First-principles data

In the lab, unstrained Al2O3 (α, R-3c) shows a band gap of 8.8 eV (300 K). With HSE06@PBE, we obtain for theta-Al2O3 (+1.6% biaxial strain in the (001) plane) a computed lowest direct bandgap of 6.459 eV.

In experiments on InGaS3 (P61), the band gap is 2.73 eV (imaging spectroscopic ellipsometry). Calculations on InGaS3 in R-3 with PBE0@PBE yield a computed lowest direct bandgap of 1.908 eV.